formula & space group & case & lab value & functional & remark & result \\
\hline
rhombohedral In$_2$Al$_3$AsBi$_4$ & No. 160 & - & - & DFT (r2SCAN) & - & bulk modulus B 44 GPa \\
VCo4Ga3 & P4/mmm & - & - & DFT (r2SCAN) & - & density of electronic states g(E) within roughly 0.2 eV on either side of the Fermi level 0.586 states/eV per atom; spin polarization near the Fermi level 60.14 %; max. atomic spin moment m$_s$ 1.048 μB \\
cubic MnSi & No. 221 & - & MnSi (P213): bulk modulus 164 GPa & DFT (PBEsol) & - & bulk modulus B 250 GPa \\
triclinic CaGe$_2$O$_5$ & - & - & volume 11.35 Å³/atom (diffraction) & PET-MAD-S 1.6 (machine-learned potential) & - & mean atomic volume 11 Å3/atom \\
hexagonal Hf$_3$Zr$_3$CoSb$_2$ & No. 189 & - & - & rSCAN & - & mean atomic volume 21 Å3/atom \\
trigonal Zn$_2$SSe & No. 156 & - & - & SevenNet-l3i5 (machine-learned potential) & - & elastic tensor component C$_{44}$ 20.57 GPa; Voigt-Reuss-Hill Poisson ratio ν$_{VRH}$ 0.326; longitudinal sound velocity v$_l$ (polycrystalline) 4.563 km s⁻¹; S-wave velocity of the polycrystalline material 2.321 km s⁻¹; Debye characteristic temperature from elastic data 276.4 K \\
TiSeS4 & P2/m & -2.4% biaxial strain in the (100) plane & - & rev-vdW-DF2 & - & mean atomic volume 20 Å3/atom \\
triclinic AgNi$_3$In & No. 2 & - & - & PET-OMat-S (machine-learned potential) & - & lowest zone-centre optic mode frequency (negative when imaginary) 77.59 1/cm \\
trigonal GaB$_5$P$_6$ & No. 156 & - & - & hybrid DFT (HSE06) & doubtful: it includes the strain energy of another functional's geometry & formation energy per atom -0.3 eV/atom \\
monoclinic CaNi$_2$Sb$_2$ & No. 12 & - & - & WC & - & density of electronic states g(E) within roughly 0.2 eV on either side of the Fermi level 0.483 states/eV per atom \\
Ta5W4Mo & P4/mmm & - & - & rev-vdW-DF2 & - & density of electronic states g(E) within roughly 0.2 eV on either side of the Fermi level 0.696 states/eV per atom \\
orthorhombic Zr$_4$NO & No. 65 & - & - & DFT (r2SCAN) & - & mean atomic volume 16 Å3/atom \\